{"compound": "tetragonal Ni₃In₄Sn intermetallic", "space_group": "P4mm", "system": "+1.5% strain applied along the [110] axis", "method": "r2SCAN meta-GGA", "strain energy per atom [meV atom⁻¹]": 1.113, "stress along the uniaxial loading direction (positive for tension) [GPa]": 1.179}
{"compound": "KAgC2N2", "space_group": "R-3m", "system": "-3% uniaxial strain along [1-100], other dimensions held", "method": "DFT (PBEsol)", "remark": "doubtful", "electron effective mass m* [m_0]": 0.78}
{"compound": "PtCuGaIn", "space_group": "F-43m", "method": "MACE-MPA-0 (machine-learned potential)", "elastic modulus C11 [GPa]": 95.38, "elastic modulus C12 [GPa]": 112.1, "elastic modulus C44 [GPa]": -76.00}
{"compound": "tetragonal NbPd₃Zn₂ intermetallic", "space_group": "P4/mmm", "method": "PET-OMat-S (machine-learned potential)", "Voigt–Reuss–Hill shear modulus [GPa]": 63.62, "VRH-averaged elastic modulus E [GPa]": 167.8, "elastic modulus C11 [GPa]": 249.9, "elastic modulus C12 [GPa]": 90.79, "elastic modulus C13 [GPa]": 129.8, "elastic modulus C33 [GPa]": 190.4}
{"compound": "cubic MgZrIrCo intermetallic", "space_group": "P-43m", "method": "DFT-LDA", "remark": "doubtful: it includes the strain energy of another functional's geometry", "heat of formation [eV per atom]": -0.4}
{"compound": "SnHg2F6", "space_group": "P-62m", "method": "r2SCAN meta-GGA", "density of electronic states g(E) within roughly 0.2 eV on either side of the Fermi level [states/eV per atom]": 0.092}
{"compound": "tetragonal Ag₃CuS₂ (silver copper sulfide)", "space_group": "I4₁/a", "system": "+1.6% (001) biaxial strain", "method": "AM05", "remark": "doubtful", "mh* (harmonic average over directions) [m_0]": 0.651}
{"compound": "hexagonal NaNi₂Ga intermetallic", "space_group": "P6₃/mmc", "method": "DFT (PBEsol)", "remark": "without LO-TO splitting", "highest-frequency Γ mode without LO–TO splitting [1/cm]": 292}
{"compound": "tetragonal TiNi₆Pb intermetallic", "space_group": "P4/mmm", "method": "HSE06 hybrid DFT", "V/N [Å^3/atom]": 12}
{"compound": "orthorhombic Ti₃SiB", "space_group": "Cmcm", "system": "lattice fixed to that of Ti₃SiC", "method": "r2SCAN meta-GGA", "density of electronic states g(E) within roughly 0.2 eV on either side of the Fermi level [states/eV per atom]": 0.611, "Voigt–Reuss–Hill shear modulus [GPa]": 103.8, "VRH-averaged elastic modulus E [GPa]": 262.1, "VRH Poisson's ratio": 0.262, "longitudinal wave speed cL in a polycrystal [km/s]": 8.477, "polycrystalline transverse sound velocity [km/s]": 4.812}
{"compound": "Sc3P2Bi", "space_group": "P63/mmc", "method": "M11-L", "remark": "doubtful: the average over energy may be far from the value at the Fermi level itself, and can even change the other way", "density of electronic states g(E) within roughly 0.4 eV on either side of the Fermi level [states/eV per atom]": 0.402}
{"compound": "tetragonal titanium dioxide (TiO₂)", "space_group": "P4₁2₁2", "method": "DFT (PBEsol)", "V/N [Å^3/atom]": 24, "lab value": "TiO2 (P42/mnm): volume = 10.39 Å³/atom (300 K, diffraction)"}
{"compound": "rhombohedral RuCu₃Al₃ intermetallic", "space_group": "R3m", "system": "-1% strain applied along the [11-20] axis", "method": "HISS", "density of electronic states g(E) within roughly 0.2 eV on either side of the Fermi level [states/eV per atom]": 0.332, "strain energy per atom [meV atom⁻¹]": 0.856, "stress along the uniaxial loading direction (positive for tension) [GPa]": -1.819}
{"compound": "monoclinic CoIn₂Si₂ (cobalt indium silicide)", "space_group": "C2/m", "method": "MACE-MPA-0 (machine-learned potential)", "bulk elastic modulus [GPa]": 79}
{"compound": "Ba2InMnO5", "space_group": "Ima2", "method": "PBE+U", "a [Å]": 18.12, "length of lattice vector b [Å]": 5.671, "unit-cell edge length c [Å]": 5.628}
{"compound": "monoclinic C₂₆H₁₂Br₄GaS₁₄", "space_group": "P2₁/m", "system": "+1.6% (001) biaxial strain", "method": "rVV10", "density of electronic states g(E) within roughly 0.4 eV on either side of the Fermi level [states/eV per atom]": 0.060, "strain energy per atom [meV atom⁻¹]": 0.500, "average in-plane stress (tensile positive) [GPa]": 0.266}
{"compound": "monoclinic Cu₂HgGeS₂Te₂", "space_group": "C2", "system": "lattice fixed to that of Cu₂HgSnS₂Te₂", "method": "r2SCAN meta-GGA", "average nearest-neighbor distance [Å]": 2.459, "mean bond length between the Ge site and its 4 nearest neighbours [Å]": 2.495}
{"compound": "trigonal Na₂ThP₂ (sodium thorium phosphide)", "space_group": "P-3m1", "method": "HSEsol", "calculated band gap [eV]": 1.9}
{"compound": "orthorhombic ordered Cd₀.₇₅Hg₀.₂₅S", "space_group": "Amm2", "method": "DFT-LDA", "mh* (harmonic average over directions) [m_0]": 0.438}
{"compound": "cubic MnFe₁₁Ir₄ intermetallic", "space_group": "Pm-3m", "system": "-0.8% (001) biaxial strain", "method": "PBEsol+DMFT", "largest long-lived d-shell local moment in the paramagnetic state [Bohr magnetons]": 3.257, "maximum short-time (τ = 0) d-shell moment [Bohr magnetons]": 3.511}
{"compound": "HgF2", "space_group": "P42/mnm", "method": "PBEsol+U", "electron effective mass m* [m_0]": 0.44}
{"compound": "monoclinic C₄H₆O", "space_group": "C2/c", "method": "SevenNet-0+D3(BJ) (machine-learned potential)", "remark": "doubtful: it relaxed to a cell whose proportions differ from the given one's by over 8%; without LO-TO splitting", "highest-frequency Γ mode without LO–TO splitting [1/cm]": 3088}
{"compound": "orthorhombic BaCaHgP₂ (barium calcium mercury phosphide)", "space_group": "Cmc2₁", "method": "PET-OMat-S (machine-learned potential)", "Voigt–Reuss–Hill shear modulus [GPa]": 27.80, "VRH-averaged elastic modulus E [GPa]": 69.17, "VRH Poisson's ratio": 0.244, "longitudinal wave speed cL in a polycrystal [km/s]": 3.892, "polycrystalline transverse sound velocity [km/s]": 2.264, "Debye temperature from elastic constants [K]": 249.5}
{"compound": "tetragonal NpAsS", "space_group": "P4/nmm", "system": "+0.5% (001) biaxial strain", "method": "r2SCAN+SOC", "density of electronic states g(E) within roughly 0.2 eV on either side of the Fermi level [states/eV per atom]": 0.671, "maximum local spin moment [Bohr magnetons]": 3.528, "magnitude of the largest atomic orbital magnetic moment [Bohr magnetons]": 1.418}